With rev-vdW-DF2, we obtain for SnZr3STe7 in P3m1 a density of states within about 0.4 eV of the Fermi energy of 0.388 states/eV per atom.
Calculations on tetragonal Ti8FeRuPd2 in I4/mmm with AM05 yield a density of states within about 0.4 eV of the Fermi energy of 0.895 states/eV per atom.
With WC, we obtain for monoclinic Pb6S5 in C2/m a density of states within about 0.4 eV of the Fermi energy of 0.191 states/eV per atom.
Calculations on tetragonal NbWMo2Si8 in P4/mmm with LDA (VWN) yield a density of states within about 0.4 eV of the Fermi energy of 0.203 states/eV per atom.
With optB86b-vdW, we obtain for monoclinic FePt2Ni in C2/m a density of states within about 0.4 eV of the Fermi energy of 1.100 states/eV per atom, a DOS spin polarization near EF of -39.99 % and a largest atomic spin magnetic moment of 2.923 μB.
With PBEsol, we obtain for monoclinic Y3LuGaB3 in Cm a density of states within about 0.4 eV of the Fermi energy of 0.691 states/eV per atom, a GH of 54.40 GPa, a VRH-averaged elastic modulus E of 132.0 GPa, a highest zone-center phonon frequency of the computed cell of 691.7 1/cm, a Poisson's ratio νH in the Hill approximation of 0.213 and an aggregate compressional wave velocity VP of 4.839 km s⁻¹.
Calculations on Hf2ZrTa3Mn6 in Cmmm with optB88-vdW yield a density of states within about 0.4 eV of the Fermi energy of 0.896 states/eV per atom, a DOS spin polarization near EF of -11.55 % and a largest atomic spin magnetic moment of 0.178 μB.
Calculations on V6Mo3MnCr2 in Cmmm (+2.4% uniaxial strain along [010], other dimensions held) with LDA yield a density of states within about 0.4 eV of the Fermi energy of 0.821 states/eV per atom.
Calculations on tetragonal Hf4SnPbAs6 in I-42m (under biaxial strain of +1.6% in the (100) plane, other dimensions fixed) with PBEsol (remark: doubtful) yield a density of states within about 0.4 eV of the Fermi energy of 0.410 states/eV per atom and an energy relative to the unstrained structure of 8.794 meV/atom.
With SG4, we obtain for orthorhombic ordered W2Al0.5Ga0.5 in Cmmm (remark: doubtful: the average over energy may be far from the value at the Fermi level itself, and can even change the other way) a density of states within about 0.4 eV of the Fermi energy of 0.645 states/eV per atom.
Calculations on Mn5FeAl3 in Fmm2 with r2SCAN (remark: doubtful: a missing or small moment may come from starting with too little spin, or none) yield a density of states within about 0.4 eV of the Fermi energy of 0.793 states/eV per atom, a GH of 139.3 GPa, a VRH-averaged elastic modulus E of 346.2 GPa, a highest zone-center phonon frequency of the computed cell of 393.2 1/cm and an energy relative to the composition-weighted average of Mn2Al and Fe2Al in their I4/mmm forms of 68.13 meV/atom.
Calculations on monoclinic Zr2Fe2Ga in C2/m with PBEsol yield a density of states within about 0.4 eV of the Fermi energy of 0.922 states/eV per atom and a highest zone-center phonon frequency of the computed cell of 315.7 1/cm.
With optB86b-vdW, we obtain for CuAu-type NiPt a density of states within about 0.4 eV of the Fermi energy of 1.527 states/eV per atom, a DOS spin polarization near EF of -33.64 % and a largest atomic spin magnetic moment of 0.708 μB. When Ni0.5Pt0.5 (alloy, Fm-3m) is measured, the ordered moment is 0.28 μB (for Ni, magnetic diffuse neutron scattering).
With AM05, we obtain for orthorhombic Pt2SO in Fmmm a density of states within about 0.4 eV of the Fermi energy of 0.240 states/eV per atom.
Calculations on tetragonal VCu3 in P4/mmm with LDA (VWN) yield a density of states within about 0.4 eV of the Fermi energy of 0.696 states/eV per atom.
Calculations on ZrVSn in I4/mmm with r2SCAN yield a density of states within about 0.4 eV of the Fermi energy of 0.662 states/eV per atom and a highest zone-center phonon frequency of the computed cell of 276.0 1/cm.
Calculations on tetragonal Sc8Si5C in I-4 with optB88-vdW yield a density of states within about 0.4 eV of the Fermi energy of 0.499 states/eV per atom.
Calculations on Ta3B2S in P63/mmc with LDA yield a density of states within about 0.4 eV of the Fermi energy of 0.328 states/eV per atom.
With PBEsol, we obtain for Hf3Ti6CN2 in C2/m a density of states within about 0.4 eV of the Fermi energy of 0.656 states/eV per atom, a GH of 89.13 GPa, a VRH-averaged elastic modulus E of 223.2 GPa, a highest zone-center phonon frequency of the computed cell of 685.6 1/cm, a Poisson's ratio νH in the Hill approximation of 0.252 and an aggregate compressional wave velocity VP of 5.754 km s⁻¹.
Calculations on orthorhombic Hf5Sc3In in Fmm2 with PBEsol yield a density of states within about 0.4 eV of the Fermi energy of 1.230 states/eV per atom, a GH of 41.55 GPa, a VRH-averaged elastic modulus E of 107.9 GPa, a highest zone-center phonon frequency of the computed cell of 217.0 1/cm, an energy relative to the composition-weighted average of Sc8In and Hf8In in their I4/mmm forms of 31.29 meV/atom and a Poisson's ratio νH in the Hill approximation of 0.298.
With HISS, we obtain for orthorhombic Pd2Pt3Ag4 in Fmm2 a density of states within about 0.4 eV of the Fermi energy of 0.350 states/eV per atom and an energy relative to the composition-weighted average of Pd5Ag4 and Pt5Ag4 in their I4/mmm forms of 17.18 meV/atom.
With r2SCAN+D3(BJ), we obtain for monoclinic Hf2ZrS2Te4 in C2/m a density of states within about 0.4 eV of the Fermi energy of 0.178 states/eV per atom.
With rev-vdW-DF2, we obtain for La2PtAg3 in Pmm2 a density of states within about 0.4 eV of the Fermi energy of 0.691 states/eV per atom.
With HISS, we obtain for trigonal Mn9Co2Pt in P-3m1 a density of states within about 0.4 eV of the Fermi energy of 0.568 states/eV per atom.